Simulation summary

- ordered ZnS0.5Se0.25Te0.25 [Pm], -2.4% biaxial strain in the (001) plane, other dimensions held: LDA electron effective mass m* 0.14 m_e
- LiZrPtGa [F-43m]: PBEsol εs 24.9
- SnPt2STe4Se [Cm]: rVV10 density of states within about 0.2 eV of the Fermi energy 0.310 states/eV per atom
- CaYSe2 [R-3m], +1.5% biaxial strain in the (0001) plane: PBEsol atomic volume 24.2 Å³/atom
- strontium orthoplumbate (Sr2PbO4) [Cmce]: TM ΔEf -2.14 eV/atom [experimental value: Sr2PbO4 (Pbam): formation enthalpy -1565 kJ/mol (powder, 298.15 K, isoperibol solution calorimetry in 6M HCl)]
- CdGa4As4Se [Cm]: r2SCAN direction-averaged hole mass mh (harmonic mean) 0.116 m_e
- KFeF6 [R-3]: PBEsol G_Hill 8.65 GPa, VRH Young's modulus 22.03 GPa, elastic modulus C11 28.11 GPa, elastic modulus C12 9.50 GPa, elastic modulus C13 8.15 GPa, elastic modulus C33 39.70 GPa
- tetragonal trizinc diphosphide, at 15 GPa: r2SCAN direction-averaged hole mass mh (harmonic mean) 0.236 m_e